## Y3In2N5 (R-3m)
MACE-MPA-0 (machine-learned potential) results
incompressibility: 146 GPa

## MnRuAs (P-62m), at 3 GPa
SevenNet-0 (machine-learned potential) results
remark: doubtful: it relaxed to a cell whose proportions differ from the given one's by over 8%
volume per atom: 14.4 A^3/atom
experimental value: MnRuAs (P-62m) at ambient pressure: volume = 14.76 Å³/atom (diffraction)

## TiMg (R-3m)
DFT-LDA results
density of states N(E) averaged over approximately E_F ± 0.2 eV: 0.690 states/eV per atom

## Si2GeSn (P3m1), at 2 GPa
DFT (PBE) results
lattice parameter a: 4.070 Å
lattice parameter c: 6.727 Å
theoretical density: 4.260 g/cm3
mean nearest-neighbour distance: 2.429 Å
min. Si–1NN distance: 2.355 Å
maximum first-shell Si–neighbour separation r_max: 2.542 Å

## Fe3PdPtNi (P3m1)
EAM (force field) results
remark: without LO-TO splitting
highest Γ-point phonon frequency: 284 cm^-1

## Cu2CoSiO4 (Pmn21)
r2SCAN meta-GGA results
maximum local spin moment: 2.620 μ_B

## GeSb2Te4, free-standing 2D crystal
PBEsol+SOC results
E_vac − E_VBM: 4.95 eV

## ZrTiN2I2 (Pmm2)
PBE+D3(BJ) results
remark: without LO-TO splitting
highest Γ-point phonon frequency: 653 cm^-1

## NaCl-type LiH
HSE06@PBE results
calculated electronic band gap: 3.98 eV

## Ni3Al7 (Im-3m)
MACE-MPA-0 (machine-learned potential) results
G_H: 59.98 GPa
Young's modulus E in the Hill approximation: 154.0 GPa
c11: 216.8 GPa
c12: 69.30 GPa
c44: 52.22 GPa

## K2CoNiF6 (P4/mmm)
WC results
remark: doubtful: a missing or small moment may come from starting with too little spin, or none
density of states N(E) averaged over approximately E_F ± 0.2 eV: 0.697 states/eV per atom

## BaSrZr2O6 (Amm2), under biaxial strain of +1.6% in the (100) plane
HSE06@PBE results
calculated smallest direct gap: 5.509 eV

## wurtzite HgTe (P63mc), -0.75% biaxial strain in the (11-20) plane
DFT-LDA results
strain energy per atom: 0.750 meV/atom
average in-plane normal stress (+ tensile, − compressive): -0.484 GPa

## WReS2Se2 (P-3m1)
DFT (PBE) results
density of states N(E) averaged over approximately E_F ± 0.4 eV: 0.434 states/eV per atom

## ScYN2 (P3m1), fixed ScInN2 cell
DFT (PBEsol) results
min. optical phonon freq. at Γ (imag. as negative): 151.5 cm^-1
mean high-frequency relative permittivity: 6.641
directionally averaged long-wavelength refractive index: 2.577
birefringence (n_e − n_o): 0.053

## TaVN2 (P4/mmm), at 2.5 GPa
DFT-LDA results
volume per atom: 9.4 A^3/atom

## inverse perovskite Ca3SnO, +2.4% [001]/[110] shear strain
DFT (PBEsol) results
strain energy per atom: 2.123 meV/atom
stress in shear: 1.303 GPa

## protoenstatite (MgSiO3), under biaxial strain of -3% in the (010) plane
rigid-ion Morse (force field) results
volume per atom: 10.8 A^3/atom
experimental value: unstrained MgSiO3 (Pbcn): volume = 10.75 Å³/atom (diffraction)

## HfZr2TiO8 (Pmm2)
DFT (PBE) results
calculated electronic band gap: 2.30 eV

## Pb5C4Ge (R3m), at 1 GPa
r2SCAN meta-GGA results
density of states N(E) averaged over approximately E_F ± 0.2 eV: 0.180 states/eV per atom

## ZrMn4Al8 (I4/mmm), at 8 GPa
DFT (PBEsol) results
volume per atom: 13.2 A^3/atom

## TiTaW2Co12 (Amm2), under biaxial strain of -0.75% in the (001) plane
DFT (PBEsol) results
calculated electronic band gap: 0.00 eV

## orthorhombic tridymite (SiO2) (C2221), under uniaxial strain of +1.5% in the [010] direction
DFT (PBEsol) results
lattice parameter a: 5.009 Å
b-axis lattice constant: 9.009 Å
lattice parameter c: 8.292 Å
theoretical density: 2.133 g/cm3
mean nearest-neighbour distance: 1.615 Å
min. Si–1NN distance: 1.610 Å
experimental value: SiO2 (C2221): a = 5.034, b = 8.755, c = 8.212 Å (diffraction, on the paper's own axes); unstrained SiO2 (α-tridymite, C2221): density = 2.26 g/cm³

## Nb2TiVO8 (Cm)
r2SCAN meta-GGA results
net spin moment: 0.19 Bohr magnetons per atom